Computed values

crystal; space group; case; functional; remark; E_form [eV atom⁻¹]; experimental value
Mg2FeH6; Fm-3m; -; r2SCAN meta-GGA; -; -0.32; formation enthalpy -232 kJ/mol (from the van 't Hoff equation)
AlCuPt2; No. 47; -; HSE06 hybrid DFT; -; -0.84; -
Pd2CoSb8; No. 2; -; HSE06 hybrid DFT; doubtful: it includes the strain energy of another functional's geometry; -0.14; -
Mg4ZnS2Se3; No. 119; -; DFT (PBEsol); -; -1.16; -
SrNiBr6; R-3; -; r2SCAN meta-GGA; -; -1.12; -
Cd5ZrSc4; No. 123; -; rev-vdW-DF2; doubtful: it includes the strain energy of another functional's geometry; -0.27; -
Sn2Pd5Ag5; No. 47; Pmmm order with 67% unlike pairs; MACE-MPA-0 (machine-learned potential); -; -0.22; -
Cr6GaP; Pm-3; -; vdW-DF-cx; -; -0.21; -
AlInGa2PSb3; P1; P1 order with 50% unlike pairs; DFT-LDA; -; -0.15; -
Tl2MgSiTeSe3; No. 8; -; PET-OMat-S (machine-learned potential); -; -0.60; -
NbLi3O8; No. 121; -; HSE06 hybrid DFT; -; -1.38; -
AlCu; No. 166; -; PET-OMat-S (machine-learned potential); -; -0.13; AlCu (C2/m): formation enthalpy -9.8 kcal/mol (298 K)